DFT results

r2SCAN+D3(BJ) run on Cs2NaInBr5Cl (space group I4mm) finished: orientationally averaged electronic relative permittivity εr,∞ = 3.090, n∞ (orientational average) = 1.758
OFR2 run on Hf4Cr intermetallic (space group I4/m, No. 87) (remark: doubtful: it includes the strain energy of another functional's geometry) finished: formation energy = 0.10 eV per atom
rigid-ion Morse (force field) run on Mg6ZnO7 (space group R-3m) (remark: without LO-TO splitting) finished: top zone-centre optical mode = 721 cm^-1
hybrid DFT (HSE06) run on Be2CdSSe2 (space group Cmc21, No. 36), keeping the Be2ZnSSe2 lattice finished: average nearest-neighbour interatomic distance = 2.167 angstrom, average of the 4 shortest interatomic distances from the Cd site = 2.536 angstrom
optPBE-vdW run on TaCu2 intermetallic (space group I4/mmm, No. 139) finished: formation energy = 0.11 eV per atom
r2SCAN+rVV10 run on WSTe (space group C2/m) (remark: without LO-TO splitting) finished: top zone-centre optical mode = 356 cm^-1
DFT (PBEsol) run on Rh2ZnSi (rhodium zinc silicide) (space group P4/mmm, No. 123) finished: direction-averaged resistivity scaling figure of merit (ρ0λ) = 12.65 10⁻¹⁶ Ω m², ρλ figure of merit for basal-plane transport = 16.11 10⁻¹⁶ Ω m², product of resistivity and electron mean free path along the c direction = 8.855 10⁻¹⁶ Ω m², ν_VRH = 0.339, longitudinal acoustic velocity (polycrystalline average) = 5.683 km/s, shear sound speed (polycrystalline) = 2.805 km/s
DFT (r2SCAN) run on Hg5Se2Te3 (space group R3m, No. 160), +1.5% uniaxial deformation along [1-100] finished: average volume per atom = 33.2 Å3/atom
HISS run on SnGeSi6 (space group Pm) finished: average volume per atom = 21.7 Å3/atom
WC run on Ba2PtO4 (barium platinum oxide) (space group Cmmm, No. 65) finished: calculated minimum direct band gap = 0.541 eV
DFT (r2SCAN) run on MgC2 (space group P42/mnm) finished: lowest optical-branch frequency at the BZ center (negative for an imaginary mode) = -109.7 cm^-1, orientationally averaged electronic relative permittivity εr,∞ = 3.908, n∞ (orientational average) = 1.977, optical birefringence (extraordinary minus ordinary) = -0.157
HSE06+D3(BJ) run on Sn2TiTe6 (tin titanium telluride) (space group P-3m1, No. 164) (remark: without LO-TO splitting) finished: top zone-centre optical mode = 264 cm^-1
hybrid DFT (HSE06) run on NbMo2Cu intermetallic (space group P4/mmm, No. 123) finished: DOS near EF (about ±0.2 eV) = 0.587 states/eV per atom, ⟨vF⟩ = 6.095 10⁵ m/s
HSE06+BSE run on KTaF6 (potassium hexafluorotantalate) (space group R-3, No. 148) finished: exciton binding energy (lowest direct state) = 4.841 eV, lowest bright exciton energy = 4.565 eV, refractive index at 589 nm including excitonic effects = 1.398
DFT (PBEsol) run on W2MoAl intermetallic (space group Ama2, No. 40) (remark: without LO-TO splitting) finished: top zone-centre optical mode = 355 cm^-1
DFT (r2SCAN) run on Cs2KMoBrF5 (space group I4mm, No. 107) finished: average volume per atom = 23.7 Å3/atom
DFT (PBEsol) run on Ca2AlBiO6 (space group I4/m) finished: average volume per atom = 11.8 Å3/atom
hybrid DFT (HSE06) run on NaCuHgHfSSe3 (space group P1) finished: calculated electronic band gap = 1.41 eV
r2SCAN+rVV10 run on Pb3CdSSe3 (space group Imm2, No. 44), under biaxial strain of -0.5% in the (001) plane finished: unit-cell edge length a = 4.082 angstrom, b = 8.507 angstrom, lattice parameter c = 12.29 angstrom, crystal density = 7.803 g/cc, average nearest-neighbour interatomic distance = 2.774 angstrom, min. Pb–1NN distance = 2.693 angstrom
DFT (PBEsol) run on Ti3InC (titanium indium carbide) (space group Cmmm, No. 65) finished: calculated electronic band gap = 0.00 eV
DFT (r2SCAN) run on ScY2Ga2N5 (space group R3m) (remark: without LO-TO splitting) finished: top zone-centre optical mode = 696 cm^-1
hybrid DFT (HSE06) run on YRuCu intermetallic (space group Imma, No. 74), under biaxial strain of +1% in the (001) plane finished: average volume per atom = 17.2 Å3/atom
PET-OMAD-S (machine-learned potential) run on VB3 (vanadium boride) (space group R-3m, No. 166) finished: average volume per atom = 8.3 Å3/atom
hybrid DFT (HSE06) run on SnC5Si2 (space group I-4) finished: calculated minimum direct band gap = 1.759 eV, hole effective mass (harmonic mean over directions) = 0.429 m_0
DFT (r2SCAN) run on rhombohedral lanthanum aluminate (space group R-3c, No. 167), -1% uniaxial deformation along [11-20] finished: average volume per atom = 10.8 Å3/atom; vs measured: unstrained LaAlO3 (R-3c): volume 10.85 Å³/atom (diffraction)
hybrid DFT (HSE06) run on AuGaTe2 (gold gallium telluride) (space group P1, No. 1) (remark: doubtful: it relaxed to a cell whose proportions differ from the given one's by over 8%) finished: electron effective mass = 0.53 m_0
hybrid DFT (HSE06) run on ZrCoNiZn (space group F-43m), +1% uniaxial strain along [111], other dimensions held finished: lowest optical-branch frequency at the BZ center (negative for an imaginary mode) = 158.1 cm^-1
DFT (LDA) run on Ti2AgNiAl2 (space group P-6m2) finished: DOS near EF (about ±0.2 eV) = 0.950 states/eV per atom
DFT (r2SCAN) run on InGa2P2As (space group Imm2, No. 44) finished: lowest optical-branch frequency at the BZ center (negative for an imaginary mode) = 70.94 cm^-1, mean phonon thermal conductivity κph at a temperature of 300 K = 27.58 W/(m K), direction-averaged lattice contribution to the thermal conductivity at room temperature with every element isotopically pure = 27.99 W/(m K)
GFN1-xTB (tight binding) run on GaAl2P2As (space group I-4m2, No. 119) finished: arithmetic mean of the Voigt and Reuss shear moduli = 34.75 GPa, VRH Young's modulus = 89.12 GPa, elastic stiffness coefficient c11 = 122.0 GPa, elastic stiffness coefficient c12 = 29.92 GPa, elastic stiffness coefficient c13 = 52.77 GPa, elastic stiffness coefficient c33 = 98.78 GPa
HSEsol run on GaTaSe4 (gallium tantalum selenide) (space group P2/c, No. 13) finished: calculated electronic band gap = 0.52 eV
rev-vdW-DF2 run on Sr2ThAg2S5 (strontium thorium silver sulfide) (space group C2/m, No. 12) finished: electron effective mass = 0.56 m_0